{"compound": "Ag3Y2Ca", "space_group": "P4/mmm, no. 123", "method": "r2SCAN", "Ca-site Vzz [×10²¹ V/m²]": -0.79, "ηQ(Ca)": 0.00, "magnitude of CQ(Ca) [MHz]": 0.783, "Ca NQR frequency ν_NQR (highest line) [MHz]": 0.168}
{"compound": "Ga2NiCo", "space_group": "Cmcm, no. 63", "method": "r2SCAN", "Co-site Vzz [×10²¹ V/m²]": -0.27, "ηQ(Co)": 0.19, "magnitude of CQ(Co) [MHz]": 2.76, "Co NQR frequency ν_NQR (highest line) [MHz]": 0.590, "Ni-site Vzz [×10²¹ V/m²]": -0.19, "ηQ(Ni)": 0.77}
{"compound": "CaAtBr", "space_group": "C2/m, no. 12", "method": "r²SCAN+rVV10", "Ca-site Vzz [×10²¹ V/m²]": 0.47, "ηQ(Ca)": 0.14, "magnitude of CQ(Ca) [MHz]": 0.468, "Ca NQR frequency ν_NQR (highest line) [MHz]": 0.100, "At-site Vzz [×10²¹ V/m²]": -4.95, "ηQ(At)": 0.88}
{"compound": "Mg3Pd4As", "space_group": "R-3m", "method": "r2SCAN", "As-site Vzz [×10²¹ V/m²]": -2.46, "ηQ(As)": 0.00, "magnitude of CQ(As) [MHz]": 18.5, "As NQR frequency ν_NQR (highest line) [MHz]": 9.25}
{"compound": "tetragonal ZrSrO3", "method": "r2SCAN", "Sr-site Vzz [×10²¹ V/m²]": -7.37, "ηQ(Sr)": 0.00, "magnitude of CQ(Sr) [MHz]": 54.4, "Sr NQR frequency ν_NQR (highest line) [MHz]": 9.06, "Zr-site Vzz [×10²¹ V/m²]": -0.099, "ηQ(Zr)": 0.00, "experiment": "ZrSrO3 (Pnma): field gradient asymmetry = 0.62 (for Sr, by nuclear magnetic resonance), quadrupole coupling = 31.2 MHz (for Sr, for ⁸⁷Sr, by nuclear magnetic resonance)"}
{"compound": "Al6Pd3Co", "space_group": "P3m1, no. 156", "method": "r2SCAN", "Co-site Vzz [×10²¹ V/m²]": -1.31, "ηQ(Co)": 0.00, "magnitude of CQ(Co) [MHz]": 13.3, "Co NQR frequency ν_NQR (highest line) [MHz]": 2.86}
{"compound": "La3Rh2Zn2Si4", "space_group": "Immm", "method": "r2SCAN", "Rh-site Vzz [×10²¹ V/m²]": -5.55, "ηQ(Rh)": 0.01, "Zn-site Vzz [×10²¹ V/m²]": 3.54, "ηQ(Zn)": 0.01, "magnitude of CQ(Zn) [MHz]": 10.4, "Zn NQR frequency ν_NQR (highest line) [MHz]": 3.13}
{"compound": "Cr2AsTe6", "space_group": "P-31m", "method": "r²SCAN+rVV10", "Cr-site Vzz [×10²¹ V/m²]": 0.92, "ηQ(Cr)": 0.00, "magnitude of CQ(Cr) [MHz]": 3.35, "Cr NQR frequency ν_NQR (highest line) [MHz]": 1.68, "As-site Vzz [×10²¹ V/m²]": 0.75, "ηQ(As)": 0.00}
{"compound": "SnLa3Te2", "space_group": "C2/c, no. 15", "method": "r²SCAN+rVV10", "Sn-site Vzz [×10²¹ V/m²]": -2.06, "ηQ(Sn)": 0.06}
{"compound": "InWTi2", "space_group": "P4/mmm, no. 123", "method": "r2SCAN", "Ti-site Vzz [×10²¹ V/m²]": 0.60, "ηQ(Ti)": 0.00, "magnitude of CQ(Ti) [MHz]": 3.56, "Ti NQR frequency ν_NQR (highest line) [MHz]": 0.762, "W-site Vzz [×10²¹ V/m²]": 26.9, "ηQ(W)": 0.00}
{"compound": "Sc8P3OS4", "space_group": "R-3m", "method": "r2SCAN", "P-site Vzz [×10²¹ V/m²]": 0.37, "ηQ(P)": 0.72, "O-site Vzz [×10²¹ V/m²]": 0.75, "ηQ(O)": 0.00, "magnitude of CQ(O) [MHz]": 0.463, "O NQR frequency ν_NQR (highest line) [MHz]": 0.139}
{"compound": "BaFe2Ga9", "space_group": "P6/mmm", "method": "r2SCAN", "Ba-site Vzz [×10²¹ V/m²]": 1.74, "ηQ(Ba)": 0.00, "magnitude of CQ(Ba) [MHz]": 9.93, "Ba NQR frequency ν_NQR (highest line) [MHz]": 4.97, "Fe-site Vzz [×10²¹ V/m²]": 6.37, "ηQ(Fe)": 0.00}
{"compound": "AcNiRuO6", "space_group": "P312", "method": "r²SCAN+U", "Ni-site Vzz [×10²¹ V/m²]": 0.117, "ηQ(Ni)": 0.00, "magnitude of CQ(Ni) [MHz]": 0.460, "Ni NQR frequency ν_NQR (highest line) [MHz]": 0.230, "Ac-site Vzz [×10²¹ V/m²]": -36.0, "ηQ(Ac)": 0.00}
{"compound": "C8H5F", "space_group": "P21, no. 4", "method": "r²SCAN+rVV10", "F-site Vzz [×10²¹ V/m²]": 27.3, "ηQ(F)": 0.18}
{"compound": "CrNbTi", "space_group": "Imma, no. 74", "method": "r2SCAN", "Ti-site Vzz [×10²¹ V/m²]": -0.99, "ηQ(Ti)": 0.64, "magnitude of CQ(Ti) [MHz]": 5.89, "Ti NQR frequency ν_NQR (highest line) [MHz]": 1.21, "Nb-site Vzz [×10²¹ V/m²]": 5.42, "ηQ(Nb)": 0.70}
{"compound": "CaRuSn", "space_group": "P4/nmm", "method": "r2SCAN", "Ca-site Vzz [×10²¹ V/m²]": -0.99, "ηQ(Ca)": 0.00, "magnitude of CQ(Ca) [MHz]": 0.974, "Ca NQR frequency ν_NQR (highest line) [MHz]": 0.209, "Ru-site Vzz [×10²¹ V/m²]": 5.71, "ηQ(Ru)": 0.00}